Calculated properties

Formula, Space group, System, Theory, Cell volume per atom [Å³ per atom], experiment
Pb2SbNbO6, Amm2, -, MACE-MPA-0 (machine-learned potential), 16.6, -
CdZnSe2, P3m1, at 6 GPa, r2SCAN, 23.5, -
cubic potassium cadmium fluoride, -, -, PET-OMat-S (machine-learned potential), 17.9, KCdF3 (Pnma): volume 16.13 Å³/atom (diffraction)
tetragonal HfZr3O8, I-42m, (110) in-plane biaxial strain of +0.75%, PBEsol, 11.2, -
InGaP2, P3m1, -, GFN1-xTB (tight binding), 24.1, -
zircon-type lutetium orthovanadate, -, -, PBE+U, 13.1, "volume 12.80 Å³/atom (298 K, diffraction)"
trigonal Ag2ClI, P3m1, -, GFN1-xTB (tight binding), 31.9, -
cubic Co21Ga2C6, Fm-3m, -, PBE, 9.5, -
tetragonal Sr3MgO4, P4/mmm, -, PBEsol, 15.3, -
monoclinic Sc4GaN5, C2/m, -, LDA, 10.6, -
vacancy-ordered double perovskite Rb2SnBr6, Fm-3m, -, SevenNet-0+D3(BJ) (machine-learned potential), 33.5, -
cubic HfPd5, F-43m, -, PBE, 16.5, -
HgCdSeTe, R3m, -, PBEsol, 31.4, -
monoclinic ZrTiCo2Si4, Pm, -, CHGNet 0.3.0 (machine-learned potential), 13.6, -
B2 nickel monosilicide, -, -, RPBE, 11.6, NiSi (Pnma): volume 12.15 Å³/atom (diffraction)
monoclinic barium bismuthate, C2/m, -, PBE, 17.1, volume 16.42 Å³/atom (diffraction)
monoclinic W2MoCrC4, Cm, -, r2SCAN, 10.0, -
monoclinic Cu4O2SeS, P2, (001) in-plane biaxial strain of -1.5%, PET-OMat-S (machine-learned potential), 14.5, -
tetragonal GaAlSb2, P-4m2, -, r2SCAN, 29.2, -
triclinic Sn2Sb2Te5, P-1, "ordering with P-1 symmetry, 39% of pairs unlike", PET-MAD-S 1.6 (machine-learned potential), 34.2, -
FeCo4Ni, P3m1, -, SevenNet-0 (machine-learned potential), 10.9, -
simple cubic germanium, -, -, PBE, 20.2, "Ge (Fd-3m): volume 22.64 Å³/atom (298 K, diffraction)"
orthorhombic HfW2TiO8, Cmmm, uniaxially strained by +1% along [001], PBEsol, 11.3, -
hexagonal NiMnP, P-62m, -, PBEsol, 10.9, -
rhombohedral Ru3Cu3Al2, R-3m, -, r2SCAN, 12.8, -
AgIn2, I4/mmm, at 2 GPa, LDA, 20.5, AgIn2 (I4/mcm) at ambient pressure: volume 22.17 Å³/atom (diffraction)
gamma-titanium aluminide, -, -, r2SCAN, 16.1, -
trigonal TaWMoN3, P3m1, -, PBE, 10.5, -
Cr, Im-3m, -, PBE, 11.6, volume 11.99 Å³/atom (diffraction)
α-Zr, P63/mmc, -3.6% biaxial strain in the (0001) plane, r2SCAN, 22.5, unstrained Zr (P63/mmc): volume 23.28 Å³/atom (diffraction)
orthorhombic ScNbPt2, Amm2, -, PBEsol, 16.8, -
orthorhombic Fe9PtSn2, Cmmm, uniaxially strained by +1.2% along [100], MACE-MPA-0 (machine-learned potential), 13.7, -